Calculated properties

Task: estimate the hybrid DFT (HSE06) result for Mg2ZnO3 in #9.
Answer: calculated band gap 4.14 eV

Q: What does DFT (PBEsol) give for Mg4ZnS2Se3 in #44 (+1.5% (001) biaxial strain, out-of-plane dimension fixed)?
A: The static dielectric constant is 7.8.

Q: What does r²SCANh give for Ga5P2As2Sb in R3m?
A: The volume is 22.7 Å³/atom.

Task: estimate the DFT (PBEsol) result for BaCu2S2 in #141 (-1% isotropic strain within the (001) plane).
Answer: energy relative to the unstrained cell 1.075 meV/atom and mean in-plane stress, positive in tension -0.736 GPa

Q: What does DFT (r2SCAN) give for PtNi2Si4 in R-3m?
A: The volume is 13.6 Å³/atom.

Q: What does DFT (r2SCAN) give for Mg4RhPd2Au in R-3m (-2% uniaxial strain along [0001]) (remark: without LO-TO splitting)?
A: The highest zone-center phonon is 315 cm-1.

Q: What does DFT (r2SCAN) give for BaNi2Si2 in C2/m?
A: The volume is 19.7 Å³/atom.
When BaNi2Si2 (Cmcm) is measured, the volume is 19.70 Å³/atom (diffraction).

Task: estimate the MS2 result for Y2SSe2 in Immm.
Answer: hole mass (harmonic mean over directions) 0.456 m_e